rock-salt PbS(001) slab, 5.9 Å film; HSE06@PBE; calculated direct band gap: 2.303 eV [experiment: bulk PbS (rocksalt, Fm-3m): smallest direct gap 0.41 eV (300 K, direct)]
CoFe intermetallic, film with its surfaces parallel to the (110) planes, about 12 Å thick, with Al for the outermost Fe; DFT-LDA; electronic DOS in a window of about ±0.2 eV centered on the Fermi energy: 0.809 states/eV per atom; electron spin polarization in an energy window around E$_{F}$: -33.58 %; highest spin moment of any atom: 2.552 μ_B
HfZrN2 (C2/m), (010) surface, 6.4 Å film; DFT (r2SCAN); electronic DOS in a window of about ±0.2 eV centered on the Fermi energy: 0.531 states/eV per atom
titanium niobium oxide TiNbO$_{4}$ (I-4m2), (100) surface, 3.9 Å film; DFT (r2SCAN); work function Φ: 3.84 eV
tetragonal WO3 (P4/ncc); DFT (PBE); unit cell dimension a: 5.340 Å; c-axis lattice parameter: 7.970 Å; ρ: 6.775 g cm⁻³; average nearest-neighbour interatomic distance: 1.842 Å; minimum distance between any two atoms: 1.769 Å [experiment: a = 5.288, c = 7.863 Å (diffraction); WO3 (monoclinic, P21/c): density 7.2 g/cm³]
cesium thallium indium iodide Cs$_{4}$TlIn$_{3}$I$_{8}$ (P-3m1); PET-OMAD-S (machine-learned potential); average volume per atom: 46.9 Å^3/atom
C49 TiSi2 (Cmcm), (001) surface, 7.1 Å film; DFT-LDA; work function Φ: 4.67 eV [experiment: TiSi2 (Fddd): work function 3.95 eV]
Zr$_{2}$Ti$_{2}$C$_{3}$N (R3m); DFT (r2SCAN); electronic DOS in a window of about ±0.4 eV centered on the Fermi energy: 0.193 states/eV per atom
In$_{3}$PSb$_{2}$(010) slab (Imm2), 13.4 Å film; DFT (PBEsol); EA: 4.21 eV
rock-salt LuBi; MACE-MPA-0 (machine-learned potential); formation energy: -0.74 eV/atom
FeCl2 (R-3m), sheet, 3 layers; DFT (PBE); net magnetic moment μ: 1.33 μB per atom
SnGeCSi5 (Cm); r2SCAN+rVV10; calculated band gap E$_{g}$: 0.00 eV